[DFT-r2SCAN] Mg₅Rh₆In (No. 71): compression modulus = 136 GPa
[r2SCAN+U] alpha-CaCr₂O₄: compression modulus = 142 GPa [measured: CaCr2O4 (Pnma): bulk modulus = 183 GPa (295 K, synchrotron X-ray diffraction to 16.2 GPa)]
[r2SCAN+rVV10] C₈H₁₄ClNO (No. 4): compression modulus = 14 GPa
[r2SCAN+rVV10] Cs(NH3)OH (P21/c): compression modulus = 25 GPa
[DFT-r2SCAN] Zr₂FeAl₃ (No. 194): compression modulus = 121 GPa
[DFT-r2SCAN] Ti4GaSb (P4/mcc): compression modulus = 110 GPa
[DFT-r2SCAN] Zr₂Fe₂In (No. 65): compression modulus = 107 GPa
[DFT-r2SCAN] Y₃Ag₃SbS₈ (No. 166): compression modulus = 61 GPa
[DFT-r2SCAN] tetracalcium phosphate (Ca₄O(PO₄)₂): compression modulus = 85 GPa
[r2SCAN+rVV10] TiTaBi (No. 129): compression modulus = 62 GPa
[DFT-r2SCAN] Mg2NiCu (Fm-3m): compression modulus = 87 GPa
[DFT-r2SCAN] Li₃CeBi₂ (No. 164): compression modulus = 39 GPa
[r2SCAN+rVV10] C₅H₅ON₃ (No. 2): compression modulus = 17 GPa
[DFT-r2SCAN] V₄Mo₅ (No. 12): compression modulus = 240 GPa
[r2SCAN+U] K2CoO2 (P21/c): compression modulus = 35 GPa
[DFT-r2SCAN] Fe₂Co₄Ge₂C (No. 139): compression modulus = 188 GPa
[DFT-r2SCAN] beta-LiGaO₂: compression modulus = 95 GPa
[DFT-r2SCAN] Y₂Ni (No. 12): compression modulus = 52 GPa
[DFT-r2SCAN] Ba₃Sr₂Si₂N₆ (No. 15): compression modulus = 81 GPa
[r2SCAN+rVV10] In5As3Se3 (Pmm2): compression modulus = 39 GPa
[DFT-r2SCAN] BaAg₆As₂ (No. 123): compression modulus = 62 GPa
[DFT-r2SCAN] Ti₅Co₄Cu (No. 123): compression modulus = 155 GPa
[r2SCAN+U] ordered SrW₀.₅Mo₀.₅O₃ (No. 14): compression modulus = 171 GPa
[DFT-r2SCAN] La4PdAgAu2 (R-3m): compression modulus = 68 GPa